Calculated properties

| Crystal | Space group | Case | Theory | Remark | Result | lab value |
|---|---|---|---|---|---|---|
| ZnAsS<sub>3</sub> | No. 12 | under biaxial strain of +1.5% in the (001) plane | DFT-LDA | - | volume 20 Å³ per atom | - |
| MgZn<sub>2</sub>O<sub>3</sub> | No. 156 | (0001)-plane biaxial strain: +3%, cell clamped out of plane | r2SCANh | - | calculated min. direct gap 2.518 eV | MgZn2O3 (alloy, P63mc): band gap = 3.99 eV (film, optical transmission) |
| Rb<sub>2</sub>SeI<sub>4</sub> | No. 139 | - | AK13 | doubtful | directionally averaged hole effective mass (harmonic mean) 7.031 m₀ | - |
| full-Heusler YPd<sub>2</sub>Sn | - | external pressure of 10 GPa | AM05 | - | calculated electronic band gap 0.0 eV | YPd2Sn (Fm-3m) at ambient pressure: band gap = 0 eV (a metal, no gap) |
| Nb<sub>5</sub>Ag | No. 65 | +3% uniaxial strain parallel to [100] | DFT (PBEsol) | - | volume 18 Å³ per atom | - |
| MgZn<sub>5</sub>Te<sub>6</sub> | No. 156 | - | N12 | - | m<sub>e</sub>* 0.10 m₀ | - |
| dialuminum trisulfide (Al<sub>2</sub>S<sub>3</sub>) | No. 148 | - | r2SCAN meta-GGA | - | calculated electronic band gap 2.7 eV | Al2S3 (P61): band gap = 4.1 eV |
| Ga<sub>3</sub>InN<sub>3</sub>As | No. 156 | - | MACE-MPA-0 (machine-learned potential) | doubtful: the cell is unstable against strain in DFT | elastic stiffness coefficient c<sub>44</sub> 5.16 GPa; ν<sub>VRH</sub> 0.286 | - |
| IrRh | No. 166 | - | MACE-MPA-0 (machine-learned potential) | - | volume 14 Å³ per atom | - |
| Te<sub>2</sub>As<sub>2</sub>S | No. 166 | external pressure of 4 GPa | rev-vdW-DF2 | - | calculated min. direct gap 0.276 eV | - |
| Mo<sub>2</sub>WH<sub>3</sub> | No. 63 | - | MACE-MPA-0 (machine-learned potential) | - | bulk modulus 310 GPa | - |
| TaNb3 | P4/nmm | - | vdW-DF3-opt1 | - | volume 18 Å³ per atom | - |
| BaSr<sub>3</sub>S<sub>4</sub> | No. 65 | - | DFT (PBEsol) | doubtful | m<sub>e</sub>* 0.41 m₀ | - |
| Pb<sub>3</sub>HfTi<sub>2</sub>O<sub>9</sub> | No. 99 | - | HISS | - | calculated electronic band gap 3.5 eV | - |
| LuBiO<sub>4</sub> | No. 15 | - | HSE06 hybrid DFT | - | calculated electronic band gap 2.3 eV | - |
| Sc3PdGa2 | P4/mmm | - | DFT (PBEsol) | - | bulk modulus 97 GPa | - |